Simulation summary

formula & space group & system & method & remark & cell volume per atom [Å^3/atom] & measured \\
\hline
TaPt & P4/mmm & - & EAM (force field) & doubtful: it relaxed to a cell whose proportions differ from the given one's by over 8% & 16.6 & - \\
Li2AgPS4 & I-42m & - & SevenNet-0 (machine-learned potential) & - & 20.6 & - \\
CdZr$_3$Rh$_2$ & Fmmm & - & HSE & - & 21.3 & - \\
CuRh$_4$ & I4/m & - & PET-MAD-S 1.6 (machine-learned potential) & - & 13.3 & - \\
TaNbCo4B4 & Cmmm & - & LDA & - & 9.3 & - \\
LaCaCsCl$_6$ & P312 & - & r2SCAN+SOC & - & 38.4 & - \\
InTi$_4$C$_2$P & P$\bar{6}$m2 & - & HSE & - & 13.6 & - \\
ZnSiO$_3$ & Pm$\bar{3}$m & - & SCAN & - & 8.5 & ZnSiO3 (C2/c): volume 11.05 Å³/atom (diffraction) \\
Ge$_2$Si$_5$C & Pmm2 & - & r²SCAN & - & 18.0 & - \\
Ca2MgSi3 & R-3m & - & AM05 & - & 19.4 & - \\
ZrSiP$_2$ & Pm & - & GGA-PBEsol & - & 16.4 & - \\
In4GaP2Sb3 & R3m & - & PBE0-1/3 & - & 29.5 & - \\
V$_3$HfSi$_2$C$_2$ & P3m1 & - & PET-OMat-S (machine-learned potential) & - & 12.4 & - \\
Zn$_3$Pd$_2$ & R$\bar{3}$m & - & MS-B86bl & - & 14.1 & - \\
CuNiLa$_2$ & Amm2 & - & GGA-PBEsol & - & 22.8 & - \\
Sc$_4$GaInN$_6$ & Cm & - & r²SCAN & - & 13.3 & - \\
AlZnIr$_2$ & Fm$\bar{3}$m & - & rSCAN & - & 13.5 & - \\
AlIn$_3$P$_2$As$_2$ & P3m1 & -4.5% uniaxial strain parallel to [1$\bar{1}$00] & LDA & - & 24.4 & - \\
ordered Mg$_{0.5}$Zn$_{0.5}$O & P$\bar{4}$m2 & at 1.5 gigapascals & PET-OMAD-S (machine-learned potential) & - & 11.7 & - \\
InGaP2 & P3m1 & - & r²SCAN & - & 22.9 & - \\
Zn$_3$V & P6$_3$/mmc & - & r2SCAN+D3(BJ)-ATM & - & 13.6 & Zn3V (Pm-3m): volume 14.24 Å³/atom (diffraction) \\
NbHf$_3$C$_2$N$_2$ & P4mm & - & SCAN & - & 11.6 & - \\
TaSi$_4$GeC$_4$ & Cm & - & GFN1-xTB (tight binding) & - & 13.4 & - \\
perovskite YLaO$_3$ & - & - & PET-OMAD-S (machine-learned potential) & - & 15.2 & - \\